DFT results

formula & space group & system & functional & remark & volume per atom [Å³ per atom] & experiment \\
\hline
Ba2S6SnTi & Fm-3m, no. 225 & - & r2SCAN meta-GGA & - & 23.9 & - \\
KRbSnZn & P2_1/m, no. 11 & +1.2% equibiaxial strain in (001) & GGA-PBEsol & - & 36.4 & - \\
PbSeSnTe & Pmm2, no. 25 & - & HSE06 hybrid DFT & - & 32.3 & - \\
As2HfLa & R-3m, no. 166 & - & rev-vdW-DF2 & - & 24.0 & - \\
Y2InO & R-3m & - & SevenNet-l3i5 (machine-learned potential) & - & 20.0 & - \\
In2B4As3Sb3 & P3m1 & - & r2SCAN meta-GGA & - & 20.5 & - \\
cadmium carbodiimide (CdCN2) & R-3m, no. 166 & - & r2SCAN meta-GGA & - & 13.3 & volume 13.10 Å³/atom (diffraction) \\
Ba2HoSbO6 & Fm-3m & -1.5% biaxial strain in the (001) plane & GGA-PBEsol & not the ground state & 14.5 & - \\
niobium diphosphide (NbP2) & C2/m, no. 12 & - & r2SCAN meta-GGA & - & 16.1 & - \\
Cs2AuSb & Cmcm & - & LAK & - & 44.9 & - \\
In3La3Rh2 & P-62m, no. 189 & - & TM & - & 25.0 & - \\
Ba2Cu2O2Se2Zn & I4/mmm, no. 139 & - & GGA-PBEsol & - & 17.8 & - \\
MoO6Ra2Y & Fm-3m, no. 225 & - & r2SCAN meta-GGA & - & 15.2 & - \\
Cd4MgSe5TeZn & Cm, no. 8 & -2% equibiaxial strain in (001) & HSE06 hybrid DFT & - & 28.1 & - \\
AsGa2Sb & Cm, no. 8 & uniaxially strained by -1.5% along [100] & r2SCAN meta-GGA & - & 25.4 & - \\
O5SbTa & P4/n, no. 85 & - & vdW-DF3-opt2 & - & 13.3 & - \\